| Formula | Symmetry | Method | Result | measured |
|---|---|---|---|---|
| Ti₂Ni₂SnSb | R3m | DFT-r2SCAN | free-carrier plasma energy without interband screening 2.72 eV; unscreened plasma energy (minimum over polarisation directions) 2.64 eV; energy of the lowest plasmon mode 16.30 eV; absorptance averaged over the solar spectrum in the opaque limit 55 %; T_lum (film thickness 10 nm) 19 %; width of the hyperbolic frequency range 0.00 eV | - |
| Rb4Cd2PbSn | Amm2 | DFT-r2SCAN | Rb 4p orbital occupancy per atom 6.0; centre of gravity of the occupied Rb 4p states with respect to the top of the valence band -12.70 eV; Cd 4d orbital occupancy per atom 10; centre of gravity of the occupied Cd 4d states with respect to the top of the valence band -8.90 eV; Pb 6s orbital occupancy per atom 1.8; centre of gravity of the occupied Pb 6s states with respect to the top of the valence band -7.99 eV | - |
| Cs₂Hg₂SnCl₄ | I4/mmm | r²SCAN+rVV10 | absorption cross section per unit volume of a small sphere in water from 400 to 700 nm 23 μm²/μm³; absorption cross section per unit volume of a small sphere in water from 700 to 1350 nm 0.82 μm²/μm³ | - |
| Ca3SiO | Imma | DFT-HSE06 | calculated band-gap energy 0.59 eV | band gap 0.87 eV (powder, diffuse reflectance) |
| Rb₂NaGaI₄ | P2/m | r²SCAN+rVV10 | Rb 4p orbital occupancy per atom 6.0; centre of gravity of the occupied Rb 4p states with respect to the top of the valence band -10.37 eV; Ga 4s orbital occupancy per atom 2.0; centre of gravity of the occupied Ga 4s states with respect to the top of the valence band -3.10 eV; Ga 4p orbital occupancy per atom 1.0; I 5p orbital occupancy per atom 5.6 | - |
| Ta₂GaC | R-3m | DFT-r2SCAN | wavelength of the reflectance dip 430 nm; reflectance at the dip 44 % | - |
| LaNiCuSn₂ | P4/nmm | DFT-r2SCAN | R at λ = 450 nm 43 %; R at λ = 550 nm 51 %; R at λ = 633 nm 55 %; R at λ = 650 nm 55 % | - |
| La₃RhAu | Cmcm | DFT-r2SCAN | V_zz at the Rh nucleus 1.90 ×10²¹ V/m²; quadrupole asymmetry parameter for rhodium 0.38 | - |
| barium calcium niobate (Ba₃CaNb₂O₉) | P-3m1 | DFT-r2SCAN | m_e* 1.00 mₑ | - |
| Mo(PO₄)F | C2/m | r²SCAN+U | net magnetic moment μ 0.00 μB per atom | - |
| Fr2LiYbCl6 | Fm-3m | r²SCAN+rVV10 | density of states effective mass for electrons 5.9 mₑ; CB effective density of states at 300 K 3.6e+20 cm⁻³; valence-band hole effective mass 2.4 mₑ; hole density-of-states effective mass 4.1 mₑ; N_V (300 K) 2.1e+20 cm⁻³; separation of the two highest valence bands in the VBM spin channel 0.00 eV | - |
| NaLiCeS₃ | P2₁/m | DFT-r2SCAN | electron effective mass m_e* along the b direction 34 mₑ | - |